crystal & symmetry & case & theory & remark & volume per atom [Å³ per atom] & lab value \\
\hline
Sr2HgAsSb & Cmc21 & +0.5% biaxial strain in the (001) plane & r²SCAN & - & 31.6 & - \\
Zr$_{6}$CN$_{4}$O & C2 & (001) plane strained biaxially by +3% & HSE06 & - & 12.6 & - \\
LaTi$_{2}$B$_{2}$ & I4/mmm & - & r²SCAN & - & 17.2 & - \\
Al$_{5}$N$_{3}$PAs & R3m & at p = 5 GPa & PBEsol & doubtful: the cell's symmetry or starting geometry may have kept it from a lower structure & 13.4 & - \\
C4H9AsO4S & Pc & - & HSE06+D3 & - & 11.3 & - \\
PbGe$_{2}$SSe$_{2}$ & Imm2 & - & SOGGA11 & doubtful: it relaxed to a cell whose proportions differ from the given one's by over 8% & 22.4 & - \\
TiFeAl & I4mm & - & PBEsol & - & 13.3 & - \\
CrAu$_{6}$In & P4/mmm & ferromagnetic (001) planes stacked antiferromagnetically & PBEsol & - & 17.2 & - \\
Sc4SSe5 & C2/m & +0.8% uniaxial strain along [100] & PBEsol & - & 22.7 & - \\
Au$_{2}$SnSb$_{2}$ & R$\bar{3}$m & (0001) plane strained biaxially by -3% & r²SCAN & - & 23.9 & - \\
MnNiSi & P6$_{3}$/mmc & - & HISS & doubtful & 12.5 & - \\
TiS$_{2}$ & Pa$\bar{3}$ & - & rev-vdW-DF2 & - & 17.8 & TiS2 (C2/m): volume = 39.12 Å³/atom (diffraction) \\